DFT results

PBEsol predicts that VMnFeSn (F-43m) has a mass density of 9.054 g/cm3, a mean nearest-neighbour (NN) spacing of 2.556 Å, a unit-cell parameter a of 5.903 Å and a mean Sn-site bond distance (CN = 8) of 2.556 Å. HSE06+D3 predicts that C10H14O4Pt (P-1, no. 2) (remark: doubtful) has an electron band mass of 2.55 m0. r2SCAN gives K4NiO4 (C2/m) (on the lattice of Rb4NiO4) a maximum local spin moment of 0.980 Bohr magnetons. r2SCAN gives Ge3Ni2PdPtSi (Pm, no. 6) ([001] axis strained uniaxially by -0.8%) a DOS within ~0.2 eV of E_F of 0.306 states/eV per atom, an energy relative to the unstrained structure of 0.408 meV/atom and a stress along the uniaxial loading direction (positive for tension) of -1.200 GPa. PBEsol gives Ba2Pt4Si3Ta (P-4m2, no. 115) a volume per atom of 19.6 A^3/atom. MN15-L predicts that CrRh3 (Pm-3m, no. 221) ([111] axis strained uniaxially by +1.2%) (remark: doubtful) has a DOS within ~0.2 eV of E_F of 1.056 states/eV per atom, an average band velocity magnitude at E_F of 4.633 10⁵ m/s, a spin polarisation in the vicinity of the Fermi level of 23.58 % and a maximum local spin moment of 3.511 Bohr magnetons. BEEF-vdW predicts that Pt2Si (P-62m, no. 189) (shear strain of +6.75% between the [1-100] and [0001] directions) has a DOS within ~0.2 eV of E_F of 0.222 states/eV per atom, an energy relative to the unstrained structure of 18.23 meV/atom and a shearing stress of 5.636 GPa. TM predicts that Mo5Ta3 (R32, no. 155) has a DOS within ~0.2 eV of E_F of 0.806 states/eV per atom. PBEsol+DMFT predicts that In3Rh (P42/mnm, no. 136) has a largest local d moment surviving at long times in the paramagnet of 0.023 Bohr magnetons, an instantaneous d-shell moment (maximum over sites) of 1.128 Bohr magnetons and a quasiparticle mass enhancement of 1.037. r2SCAN gives Rb4CuAu3O8 (Cm) (at 1.5 GPa) (remark: doubtful: two programs disagree under PBEsol) a calculated VBM–CBM gap of 0.98 eV. PBEsol predicts that CsGaTe2 (Ama2, no. 40) has a volume per atom of 44.6 A^3/atom. In experiments on CsGaTe2 (C2/c), the volume is 38.40 Å³/atom (diffraction). PBEsol gives O6RuSr2Ti (P4/mmm, no. 123) (ordered P4/mmm structure with 67% unlike-atom pairs) a volume per atom of 11.8 A^3/atom.